DFT results

- c-HfO2: DFT (LDA) mean atomic volume 10.4 Å³ per atom [lab value: volume = 11.15 Å³/atom (diffraction)]
- FeCoPtNi [Pmmm, no. 47]: WC magnetic moment 1.38 μB/atom [lab value: Fe0.25Co0.25Ni0.25Pt0.25 (alloy, Fm-3m): saturation moment per atom = 1.456 μB (50 K, isothermal magnetization curve)]
- GeSi5 [Pm, no. 6], sheared by +3.6% between the [010] and [001] axes: HSE06@PBE computed minimum direct band gap 1.080 eV
- MnFe3B4 [Pm, no. 6], biaxial ε∥ = +2%, (001) plane: PET-OMat-S (machine-learned potential) mean atomic volume 8.3 Å³ per atom
- B1 SiC: DFT (PBEsol) (remark: doubtful: it includes the strain energy of another functional's geometry) structural energy difference relative to the R3m form 657.5 meV atom⁻¹
- Ca2Cr2O5 [Pbam], -1% biaxial strain in the (001) plane: DFT (r2SCAN) (remark: not the ground state) unit-cell edge length a 5.295 Å, length of lattice vector b 9.930 Å, lattice parameter c 3.932 Å, density ρ 4.243 g/cm3, average nearest-neighbor distance 2.001 Å, minimum distance from O to its nearest neighbors 1.863 Å
- CdI2-type HfS2, -2% [1-100] uniaxial strain: DFT (LDA) computed energy band gap 0.64 eV [lab value: unstrained HfS2 (1T octahedral layered, P-3m1): band gap = 1.96 eV]
- h-BN [P63/mmc], +3% biaxial strain in the (0001) plane: rev-vdW-DF2 (0001) out-of-plane strain 0.448 %
- YScN2 [P4/mmm, no. 123]: rSCAN (remark: doubtful) CBM effective mass 0.23 m0
- LaYGa2O6 [P4/mmm, no. 123]: DFT (PBEsol) mean atomic volume 11.2 Å³ per atom
- TaTi2N3 [Cm, no. 8]: DFT (r2SCAN) formation energy per atom -1.52 eV atom⁻¹
- trirutile NiTa2O6, ferromagnetic order: DFT (PBE) largest local spin magnetic moment μ_spin 1.540 Bohr magnetons [lab value: NiTa2O6 (tri-rutile, P42/mnm): ordered moment = 1.93 μB (for Ni, 2 K, neutron powder diffraction)]